We ran DFT (PBE) on cubic perovskite SrTiO3 (uniaxial strain ε = -1.5% along [111]) and found that its volume is 12.1 Å³ per atom. When unstrained SrTiO3 (Pm-3m) is measured, the volume is 11.91 Å³/atom (diffraction).
We ran rev-vdW-DF2 on hexagonal GeSb4Te7 (P-3m1, No. 164) and found that its cell parameter a is 4.304 angstrom, its c is 23.65 angstrom, its density ρ is 6.358 g/cc, its mean nearest-neighbour distance is 3.033 angstrom, its shortest Ge–X distance (X in the first shell) is 3.003 angstrom and its longest Ge bond length in the first coordination shell is 3.003 angstrom. In experiments on GeSb4Te7 (P-3m1), a = 4.21, c = 23.65 Å (hexagonal) and the density is 6.503 g/cm³ (trigonal, calculated from lattice parameters).
We ran DFT (PBEsol) on a sheet of In2TeSe (remark: doubtful) and found that its conduction band minimum below the vacuum level is 4.20 eV.
We ran GLLB-SC on an isolated sheet of In2GaSb3Te9 and found that its conduction-band effective mass is 0.25 m_0.
We ran DFT (PBEsol) on CdZnSeTe (P3m1, No. 156) and found that its density ρ is 5.682 g/cc, its mean nearest-neighbour distance is 2.588 angstrom, its cell parameter a is 4.264 angstrom, its c is 7.133 angstrom and its avg. NN distance at the Zn site (4 neighbors) is 2.571 angstrom.
We ran DFT (r2SCAN) on Hf2CN (Pmmm) and found that its density ρ is 13.31 g/cc and its mean nearest-neighbour distance is 2.283 angstrom.
We ran DFT (PBE) on BaB6 (Pm-3m, No. 221) and found that its polycrystalline shear modulus in the Voigt-Reuss-Hill approximation is 130.1 GPa, its Young's modulus (Voigt–Reuss–Hill average) is 300.4 GPa, its second-order elastic constant C11 is 381.9 GPa, its second-order elastic constant C12 is 26.33 GPa, its second-order elastic constant C44 is 105.4 GPa and its ν (Hill average) is 0.154. Experiment gives it a Young's modulus of 385 GPa (298 K).
We ran DFT (LDA) on ZrN (P63/mmc, No. 194) ((0001) biaxial strain, ε = +3%) (remark: doubtful) and found that its ⟨vF⟩ is 4.678 10⁵ m/s.
When LiAgNi2O4 (P2/m, No. 10) is calculated with PET-OMat-S (machine-learned potential) (remark: without LO-TO splitting), the top zone-centre optical mode is 514 cm-1.
When InBiS2 (P3m1, No. 156) (at a pressure of 1.5 GPa) is calculated with rev-vdW-DF2, the cell parameter a is 4.592 angstrom, the c is 7.514 angstrom, the density ρ is 4.694 g/cc, the mean nearest-neighbour distance is 2.666 angstrom, the shortest S–X distance (X in the first shell) is 2.526 angstrom and the longest S bond length in the first coordination shell is 2.729 angstrom.
We ran GFN1-xTB (tight binding) on CoNi3Si4 (Pm, No. 6) ([010] axis strained by +3%, remaining dimensions unchanged) (remark: doubtful: it relaxed to a cell whose proportions differ from the given one's by over 8%) and found that its strain energy is 5.073 meV per atom and its uniaxial stress σ (positive in tension) is 3.882 GPa.
When Sb2S3 (R-3m, No. 166) ((0001) biaxial strain, ε = -2.4%) is calculated with PBE+D3(BJ), the volume is 23.0 Å³ per atom. Experimentally, unstrained Sb2S3 (Pnma) has a volume of 24.41 Å³/atom (diffraction).
When Al2O3 (R3m, No. 160) is calculated with PW91, the conduction-band effective mass is 0.36 m_0.
We ran DFT (r2SCAN) on In3NAs2 (P3m1, No. 156) and found that its cell parameter a is 4.054 angstrom, its c is 10.07 angstrom, its density ρ is 5.887 g/cc and its mean nearest-neighbour distance is 2.406 angstrom.
We ran DFT (PBEsol) on AuBiSe2 (P3m1, No. 156) (at a pressure of 4 GPa) and found that its volume is 25.5 Å³ per atom.
We ran SevenNet-0 (machine-learned potential) on WMoO6 (P4mm, No. 99) (at a pressure of 1.5 GPa) (remark: without LO-TO splitting) and found that its top zone-centre optical mode is 932 cm-1.
When NiSnNb2O8 (C2/m, No. 12) (under biaxial strain of +1% in the (001) plane, other dimensions fixed) is calculated with PBE+U, the net magnetic moment μ is 0.17 μB per atom.
When CoNi3Ge2Si2 (P4mm) is calculated with DFT (r2SCAN), the mean density of states in a window of roughly ±0.2 eV centred on EF is 0.194 states/eV per atom.
We ran MACE-MPA-0 (machine-learned potential) on Ga2AlN2Sb (P3m1, No. 156) and found that its polycrystalline shear modulus in the Voigt-Reuss-Hill approximation is 25.92 GPa, its Young's modulus (Voigt–Reuss–Hill average) is 68.21 GPa, its second-order elastic constant C11 is 158.7 GPa, its second-order elastic constant C12 is 76.02 GPa, its second-order elastic constant C13 is 9.39 GPa and its second-order elastic constant C33 is 93.74 GPa.
When hcp Sn is calculated with PBE+D2, the theoretical VBM–CBM gap is 0.00 eV. In the lab, Sn (α, Fd-3m) shows a band gap of 0.0 eV (300 K).
We ran GFN1-xTB (tight binding) on NiCu7 (Fm-3m, No. 225) ((001) biaxial strain, ε = -1%) and found that its strain energy is 0.372 meV per atom and its average in-plane normal stress (+ tensile, − compressive) is -0.606 GPa.
We ran r2SCAN+rVV10 on HfWO5 (I4mm) (remark: doubtful) and found that its harmonic mean of the directional hole effective masses is 1.566 m_0.
We ran SevenNet-0 (machine-learned potential) on Ta2VRu3Si3 (Amm2) and found that its volume is 14.6 Å³ per atom.
When Ta4GaTe4Se4 (F-43m, No. 216) is calculated with MACE-MPA-0 (machine-learned potential), the E_form is -0.61 eV per atom.
We ran DFT (PBEsol) on CsMgCl3 (P63/mmc) and found that its volume is 27.5 Å³ per atom.
When Au2Ag (P63/mmc) (on the lattice of Au2In) is calculated with DFT (PBEsol), the theoretical VBM–CBM gap is 0.00 eV.
When CdZnTe2 (R3m, No. 160) ((0001) biaxial strain, ε = -2%) is calculated with PBE+rVV10L, the conduction-band effective mass is 0.06 m_0.
We ran PBE+D3(BJ) on WReS2Se2 (P3m1, No. 156) and found that its density ρ is 8.997 g/cc, its mean nearest-neighbour distance is 2.441 angstrom, its cell parameter a is 3.185 angstrom, its c is 12.44 angstrom and its avg. NN distance at the W site (6 neighbors) is 2.468 angstrom.
We ran DFT (PBEsol) on Mn2AlSb (P21) (remark: doubtful: it includes the strain energy of another functional's geometry) and found that its E_form is -0.02 eV per atom.
We ran revPBE on Au2AlSn (P-6m2) (-1.5% uniaxial strain along [0001]) (remark: without LO-TO splitting) and found that its top zone-centre optical mode is 184 cm-1.
We ran DFT (PBEsol) on SnSb (Pmna, No. 53) ((001) biaxial strain, ε = -2%) and found that its cell parameter a is 5.881 angstrom, its b is 11.52 angstrom, its c is 3.198 angstrom, its density ρ is 7.370 g/cc, its mean nearest-neighbour distance is 3.001 angstrom and its shortest Sn–X distance (X in the first shell) is 2.980 angstrom. Experiment gives unstrained SnSb (B1, Fm-3m) a density of 6.94 g/cm³.
When CdZnO2 (P3m1, No. 156) ([0001] axis strained by +1.5%, remaining dimensions unchanged) is calculated with PET-OMat-S (machine-learned potential), the strain energy is 1.789 meV per atom and the uniaxial stress σ (positive in tension) is 2.603 GPa.